Calculated properties

formula & space group & case & method & remark & result & observed \\
\hline
rhombohedral Bi2Se3 & R-3m & - & MACE-MPA-0+D3(BJ) (machine-learned potential) & - & cell volume per atom 28 Å3/atom & volume 28.38 Å³/atom (diffraction) \\
Cd$_4$SSe$_3$ & P$\bar{4}$3m & point defect V$_{\mathrm{Cd}}^{0}$, 32 atoms/cell & PBE & doubtful: the moment doesn't fit the electron count, so bands are partly filled on this k-mesh & theoretical largest spacing between adjacent energy levels near the Fermi level 0.732 eV; theoretical energy gap between occupied and unoccupied states 0.000 eV & - \\
SrSi2 & P4132 & - & rVV10 & - & formation energy -0.3 eV per atom & SrSi2 (I41/amd): formation enthalpy -120.9 kJ/mol (298 K, Knudsen effusion mass spectrometry and weight loss) \\
Ca4AlBi & P4mm & Y substituting for Ca (5-fold site), 1 in 16 & SevenNet-l3i5 (machine-learned potential) & - & substitutional energy 0.3 eV & - \\
InGaP2 & P3m1 & (11-20) surface, 4.0 Å film & revPBE & - & CBM depth below vacuum 3.6 eV & - \\
Ir$_7$Sc$_4$Si$_6$ & Im$\bar{3}$m & point defect He$_{\mathrm{i}}^{0}$, 34 atoms/cell & r2SCAN+SOC & - & DOS near E$_F$ (about ±0.4 eV) 0.390 states/eV per atom & - \\
Hf$_2$Se$_6$Zr & C2/m & free-standing 2D crystal, 2 monolayers & vdW-DF-C09 & - & ionization energy 5.6 eV & - \\
Zr2Te3Se & - & sheet & PW91 & - & theoretical energy band gap 0.0 eV & - \\
Ga2PAs & P3m1 & (11-20) surface, 7.8 Å film & LDA & - & ionization energy 5.6 eV & - \\
Cu$_2$Te$_2$Tl(101) surface & I4/mmm & 11.7 Å thick film & SevenNet-0 (machine-learned potential) & - & surface energy γ 0.1 J m⁻² & - \\
Al$_3$Pt$_2$ & P$\bar{3}$m1 & - & r2SCAN & - & DOS near E$_F$ (about ±0.4 eV) 0.178 states/eV per atom & - \\
SiO2 & P1 & Ga substituting for Si (site 2 of 4), 1 in 8 & PBEsol & - & net magnetic moment of the simulation cell (spin only) 1 Bohr magnetons; largest local magnetic moment (spin contribution) 0.180 Bohr magnetons & - \\
N$_6$Sc$_5$Y & P$\bar{3}$m1 & - & PBE & - & DOS near E$_F$ (about ±0.4 eV) 0.035 states/eV per atom & - \\
C$_4$Cr$_3$Nb & C2/m & - & PBE & - & minimum atomic pair distance r$_{min}$ 1.933 Å & - \\
willemite-II Si3N4 & I-43d & C substituting for N, 1 in 16 & revPBE+D3(BJ) & doubtful: it includes the strain energy of another functional's geometry & substitutional energy 3.1 eV & - \\
gamma-gallium selenide & - & free-standing 2D crystal, 4 monolayers & PET-OMat-S+D3(BJ) (machine-learned potential) & - & cleavage energy 0.3 J m⁻² & - \\
As$_2$BiCl$_3$Pb$_2$Sr$_2$ & Cm & - & PET-MAD-S 1.6 (machine-learned potential) & - & maximum phonon frequency at Γ (simulation cell) 206.1 cm⁻¹ & - \\
Lu$_2$NbO$_8$Ta & P2 & point defect Br$_{\mathrm{O}}$ (site 1 of 4), 1-in-16 replacement & r2SCAN & doubtful & largest local magnetic moment (spin contribution) 0.381 Bohr magnetons & - \\
FeNi3B2 & Fmm2 & (110) surface, 5.4 Å film & SevenNet-l3i5 (machine-learned potential) & - & surface energy γ 2.5 J m⁻² & - \\
In3ScAl2N6 & P31m & Sn substituting for In, 1 in 9 & r2SCAN+rVV10 & - & substitutional energy 1.1 eV & - \\
O$_2$PbSn & R3m & - & LDA & - & cell volume per atom 17 Å3/atom & - \\
PdAuSn8 & C222 & (010) surface, 5.8 Å film & revPBE & doubtful & DOS near E$_F$ (about ±0.2 eV) 0.185 states/eV per atom & - \\
CaF2 & - & (010) film, about 8 Å thick, with Br for the outermost F & PBE0@PBE & - & CBM depth below vacuum 2.5 eV & - \\
N$_3$Nb$_2$V & P$\bar{6}$m2 & point defect Ta$_{\mathrm{Nb}}$ (site 1 of 2), Ta doping level: 8.33% & optB88-vdW & - & DOS near E$_F$ (about ±0.4 eV) 0.203 states/eV per atom & - \\